Simulation summary

rocksalt CdS by rVV10 → theoretical E_g (direct) 1.380 eV [lab value: CdS (P63mc): band gap = 2.58 eV (at 1.3 K)]
trigonal BaV₂PdO₈ (P3̄), (112̄0) biaxial strain, ε = -2% by SevenNet-l3i5 (machine-learned potential) → elastic strain energy 3.028 meV/atom, avg. in-plane stress (+ = tension) -1.617 GPa
monoclinic Sn₂Zn₂Se₃Te (Cm) by PET-OMAD-S (machine-learned potential) → heat of formation -0.4 eV/atom
trigonal ordered Mg₀.₅Zn₀.₅O (P3m1) by DFT (r2SCAN) → ΔE relative to P4/mmm 5.14 meV/atom
tetragonal LaBiV₂O₈ (I4̄m2) by DFT (PBEsol) → orientation-averaged phonon thermal conductivity at 300 K 2.541 W/m-K, in-plane (⊥ c) lattice thermal conductivity at 300 K 2.129 W/m-K, κ_ph ∥ c at 300 K 3.364 W/m-K, average lattice thermal conductivity of the isotopically pure crystal at 300 K 2.542 W/m-K
monoclinic LiS₂ (P2₁/c) by PET-MAD-S 1.6 (machine-learned potential) (remark: without LO-TO splitting) → ω_max(Γ) 590 cm-1
monoclinic Ca₂In₃GaTe₈ (Pm), (010) biaxial strain, ε = +2.4% by optPBE-vdW → elastic strain energy 6.871 meV/atom, avg. in-plane stress (+ = tension) 1.283 GPa
tetragonal ZrTa (P4/nmm) by PET-OMAD-S (machine-learned potential) → heat of formation 0.1 eV/atom
cubic RbSrIrH₆ (F4̄3m), cell parameters taken from CsSrIrH₆ by DFT (r2SCAN) → static dielectric constant ε_0 11
orthorhombic NaBiZr₂O₆ (Imm2) by hybrid DFT (HSE06) → theoretical band-gap energy 4.3 eV
orthorhombic Sc₂HfN (Immm), (001) biaxial strain, ε = -2.4% by DFT (PBEsol) → frequency of the lowest Γ-point optical mode (negative values denote imaginary frequencies) 154.3 cm-1
tetragonal TiAgZnSn (P4mm) by PET-OMAD-S (machine-learned potential) (remark: without LO-TO splitting) → ω_max(Γ) 231 cm-1
rhombohedral MgSc₂SnO₆ (R3) by evGW0@r²SCAN → theoretical band-gap energy 6.2 eV
Cd2Ni3Si (R-3m), on the lattice of Mg2Ni3Si by LDA (VWN)+SOC → DOS within ~0.2 eV of E_F 0.396 states/eV per atom
trigonal BeZn₂S₃ (P3m1), under an applied pressure of 1 GPa by HISS → frequency of the lowest Γ-point optical mode (negative values denote imaginary frequencies) 70.62 cm-1
monoclinic GePbSi₂C₃Sn (Cm) by r²SCAN-L → theoretical band-gap energy 0.0 eV